We ran r²SCAN+U on Co2CrOsO6 (R-3) and found that its bulk modulus is 206 GPa.
We ran r²SCAN+rVV10 on PdGeSb2S6 (C2/m) and found that its formation energy is -0.31 eV per atom.
When La2V2Ge3 (Cmmm) is calculated with DFT (r2SCAN), the volume is 21.8 Å³ per atom.
We ran DFT (r2SCAN) on BaSrYTaO6 (Pc) and found that its density is 6.72 g/cm³, its energy above competing phases is 12 meV/atom and its cohesive energy is 6.76 eV/atom.
We ran hybrid DFT (HSE06) on BeMnAl2O6 (P21/c) and found that its volume is 8.4 Å³ per atom.
We ran DFT (r2SCAN) on Ga6Se (R-3m) and found that its calculated band gap is 0.63 eV.
When the (60-1) face of iron ditelluride (C2/m) is calculated with r²SCAN+rVV10, the work function is 4.89 eV.
We ran r²SCAN+rVV10 on TaPd2Se4 (Pnma) and found that its formation energy is -0.63 eV per atom.
When molybdenum tribromide (R-3c) is calculated with r²SCAN+U+rVV10, the volume is 26.8 Å³ per atom. Experiment gives MoBr3 (Pmmn) a volume of 28.53 Å³/atom (diffraction).
When NdTiTe3 (Pnma) is calculated with r²SCAN+rVV10, the density is 6.60 g/cm³, the energy above competing phases is 80 meV/atom and the states at Fermi level is 0.25 per eV per atom.
We ran DFT (r2SCAN) on MnCoGa (Pnma) and found that its volume is 12.8 Å³ per atom.
We ran r²SCAN+rVV10 on cobalt oxyhydroxide (Pbcn) and found that its shear modulus is 166 GPa and its Young's modulus is 413 GPa.
When WCr2Be4B4 (I4/mmm) is calculated with DFT (r2SCAN) (remark: the magnetic order is undecided), the largest atomic moment is 1.41 μB, the magnetisation is 0.00 T, the size of the spin polarisation at Fermi level is 0.00 % and the lead of parallel spins over the best other order is -1 meV per magnetic atom.
When diruthenium phosphide (Fm-3m) is calculated with DFT (r2SCAN), the magnetic moment is 0.00 μB per atom.
When V4AlC4 (I4/m) is calculated with DFT-PBEsol, the bulk modulus is 243 GPa.
When half-Heusler HfPtGe (F-43m) is calculated with hybrid DFT (HSE06), the calculated least direct gap is 2.02 eV and the calculated band gap with spin-orbit coupling is 1.39 eV.
When NiPd2Zn (I4/mmm) is calculated with DFT (r2SCAN), the calculated band gap is 0.00 eV.
When AgRuO(PO4) (C2/c) is calculated with HSE06+D3, the volume is 11.4 Å³ per atom.
We ran DFT-PBEsol on Fe3Ni3C (Pbcm) and found that its shear modulus is 57 GPa and its Young's modulus is 157 GPa.
We ran DFT (r2SCAN) on MgTi7O12 (C2/c) and found that its volume is 10.6 Å³ per atom.
When Tl2Mg3PdO8 (R-3m) is calculated with DFT (r2SCAN), the density is 7.00 g/cm³, the energy above competing phases is 15 meV/atom and the cohesive energy is 4.26 eV/atom.
We ran r²SCAN+U on Li5Fe3Ti2O10 (P1) and found that its density is 4.12 g/cm³ and its energy above competing phases is 23 meV/atom.
When CuHfSnO5 (P212121) is calculated with r²SCAN+rVV10, the magnetic moment is 0.00 μB per atom.
We ran DFT (r2SCAN) on β-PdCu and found that its volume is 13.2 Å³ per atom. In the lab, PdCu (Pm-3m) shows a volume of 13.34 Å³/atom (diffraction).
When Rh2Si3Bi (Pm) is calculated with DFT (r2SCAN), the volume is 17.9 Å³ per atom.
We ran r²SCAN+rVV10 on the (116) face of Th2SbON (I-4m2) and found that its surface energy is 1.35 J/m².
When NiTi2NbN5 (Cm) is calculated with DFT (r2SCAN), the density is 5.53 g/cm³, the energy above competing phases is 118 meV/atom and the cohesive energy is 6.02 eV/atom.
We ran r²SCAN+U on SrTi3O4 (P-1) and found that its formation energy is -2.71 eV per atom.
When TiVAs2 (P21/m) (nonmagnetic calculation) is calculated with DFT (r2SCAN), the formation energy is -0.76 eV per atom.
We ran DD-r²SCANH with spin-orbit coupling on CsCuGeS4 (P42/mnm) and found that its excess of the least direct gap over the band gap by DD-r2SCANH is 0.00 eV.
We ran DFT (r2SCAN) on Li3CaTeI3 (Pm) and found that its density is 3.51 g/cm³, its energy above competing phases is 52 meV/atom and its cohesive energy is 3.08 eV/atom.
When Li3YMn2Zr2N6 (P3m1) is calculated with DFT (r2SCAN), the shear modulus is 83 GPa and the Young's modulus is 209 GPa.